Calculated properties

According to r2SCAN+D3(BJ)-ATM, the (11-20) surface plane of MgPd4Sn2Sr (R-3m) (6.8 Å thick) has a γ_surf of 1.14 J m-2. According to HSE06, Sr substituting for Ti in AlB2-type TiB2 (P6/mmm) (1 in 8) has a ΔE_sub of 7.66 eV. At the MACE-MPA-0 (machine-learned potential) level, a neutral yttrium vacancy defect (site 1 of 2) in AlInN4Y2 (Pm) (pure-element reservoirs, 32-atom supercell) shows a defect formation energy of 7.56 eV. According to r2SCAN+rVV10, the (101) surface plane of Pb2SeTe (P4/nmm) (8.4 Å thick) has an E_vac − E_VBM of 4.57 eV. According to HSE06, a neutral scandium vacancy defect in O4ScVZn (Imma) (28-site supercell) (remark: doubtful: differences from other cells or methods may come from unequal k-meshes, smearings or other settings) has a largest local magnetic moment (spin contribution) of 1.038 Bohr magnetons. At the HSE06 level, the (11-20) surface plane of CrMoN4Ta2 (P-6m2) (5.7 Å thick) shows a workfunction of 3.61 eV. According to GGA-PBEsol, the (001) surface of La3IrPt (C2/m) (9.4 Å film) has a γ_surf of 0.56 J m-2. At the LDA level, the (110) surface plane of Cu2MgS2Se2Si (Fmm2) (13.8 Å thick) shows a computed min. direct gap of 1.025 eV. At the r²SCAN level, the (0001) surface plane of CoFe2Ni2 (R-3m) (10.1 Å thick) shows an average nearest-neighbor distance of 2.461 Å, a vertical distance between the film's topmost and bottommost nuclei of 8.099 Å and a closest atom–atom distance of 2.449 Å. According to HSE06, the (100) surface of MgZn4Se5 (I-4) (4.5 Å film) has an E_vac − E_CBM of 3.53 eV. At the r²SCAN level, Se5Sr4Y (I4/m) shows an average DOS within approximately ±0.4 eV of the Fermi level of 0.266 states/eV per atom. At the GGA-PBEsol level, AlAuSc (P-62c) (remark: doubtful: the k-mesh, or the interpolation on it, may be too coarse) shows a unit-cell parameter a of 7.114 Å and a lattice parameter c of 7.437 Å. When it is measured, a = 7.229, c = 7.242 Å (single crystal, 295 K, single-crystal X-ray diffraction). According to HSE06, the (11-20) surface of Li2Ba2PSb (P-6m2) (7.0 Å film) has a computed band gap of 1.01 eV. According to r²SCAN, ScTe2Y2 (P4/mbm) has a formation energy from the elements of -1.14 eV/atom. At the HSE06 level, the (11-20) surface plane of AsCuGeS (R3m) (7.6 Å thick) shows a computed min. direct gap of 1.396 eV. According to optB88-vdW, a hafnium dopant on a niobium site in pyrochlore potassium niobium oxide (1 of 8 replaced) (remark: doubtful: it includes the strain energy of another functional's geometry) has a ΔE_sub of 0.15 eV. At the GGA-PBEsol level, a neutral sodium antisite on the silver site in AgIn2NaTe4 (I-4) (pure-element reservoirs, 32-atom supercell) shows a defect formation energy of -1.16 eV. At the GGA-PBEsol level, the (100) surface plane of CdS5Zn4 (Imm2) (3.8 Å thick) shows an E_vac − E_CBM of 3.44 eV. According to GGA-PBEsol, a neutral boron interstitial defect in La8Sb3SnTe4 (R-3m) (pure-element reservoirs, 32-atom supercell) has a defect formation energy of 2.02 eV. According to LDA, a titanium dopant on a mercury site in stannite Cu2HgSnTe4 (1 of 4 replaced) (remark: doubtful) has a total magnetization of the cell of 0.455 Bohr magnetons and a largest local magnetic moment (spin contribution) of 0.292 Bohr magnetons. At the LDA level, a neutral ruthenium vacancy defect (next to 8 Al) in Al2CoRu (Pmm2) (24-site supercell) shows an average DOS within approximately ±0.4 eV of the Fermi level of 0.587 states/eV per atom. At the LDA level, the (100) surface plane of AlCu5Zn2 (I4/mmm) (9.3 Å thick) shows a computed band gap of 0.00 eV. At the SOGGA level, the (10-10) surface plane of AgScTe2 (P-3m1) (10.8 Å thick) (remark: doubtful: it includes the strain energy of another functional's geometry) shows a γ_surf of 0.54 J m-2. At the vdW-DF3-opt2 level, the (10-10) surface plane of Cu3Ge2Sc3Si (P-62m) (22.2 Å thick) shows an average DOS within approximately ±0.2 eV of the Fermi level of 0.266 states/eV per atom.